DFT results

Mg2SnSiN4 [I-4, No. 82], (1 0 0) surface, 11.8 Å slab by HSE06@PBE → calculated energy band gap 0.69 eV
PdZn [R-3m, No. 166], (11-20) surface, 8.5 Å slab by LDA → calculated energy band gap 0.00 eV
cubic Ag2O [Pn-3m, No. 224] by r²SCAN0+D4 → calculated energy band gap 2.13 eV; vs lab value: band gap = 1.2 eV (approximate value)
TaTiC2 [P4/mmm], (110) surface, 10.9 Å film by PBEsol → calculated energy band gap 0.00 eV
Cu4OSe [P-43m, No. 215], (1 1 0) surface, 6.6 Å slab by HSE06 → calculated energy band gap 1.65 eV
tetragonal InTe [I4/mcm, No. 140] by mBJ → calculated energy band gap 0.23 eV; vs lab value: band gap = 0.22 eV (polycrystal, optical absorption)
PbSnO2 [P4mm, No. 99], two-dimensional (2D) nanosheet, 2-layer by HSE06@PBE → calculated energy band gap 2.08 eV
NbN, (10-10) film, about 10 Å thick, with Ta for the outermost Nb by LDA → calculated energy band gap 0.00 eV
HgTe, slab model of the (110) surface, thickness ≈ 7 Å by HSE06@PBE → calculated energy band gap 1.29 eV
In2CO [R3m, No. 160], (11-20) surface, 3.7 Å slab by PBE → calculated energy band gap 0.45 eV
α-cristobalite SiO2 [P43212], (100) surface, 7.5 Å film by PBEsol → calculated energy band gap 5.65 eV; vs lab value: bulk SiO2 (quartz, P3121): band gap = 9.0 eV (approximate)
beta-NaFeO2-type MgSiN2 by PBE0@PBE → calculated energy band gap 6.19 eV; vs lab value: band gap = 5.6 eV (wurtzite-type superstructure, orthorhombic, powder, X-ray absorption and emission spectroscopy)
trirutile-type MgTa2O6, (0 0 1) surface, 9.2 Å slab by PBE0@PBE → calculated energy band gap 5.30 eV; vs lab value: bulk MgTa2O6 (P42/mnm): band gap = 4.28 eV (absorption edge in optical transmission)
Ge4Si [C2/m, No. 12], (1 0 0) surface, 5.7 Å film with H-terminated surfaces by HSE06@PBE → calculated energy band gap 2.38 eV; vs lab value: bulk Ge0.8Si0.2 (alloy, Fd-3m): band gap = 0.86 eV (single crystal)
TaMo4, slab model of the (0001) surface, ~14 Å slab cut parallel to the {111} planes of the cubic parent structure by PBE → calculated energy band gap 0.00 eV
InHClF [Pmmm, No. 47] by LAK → calculated energy band gap 0.91 eV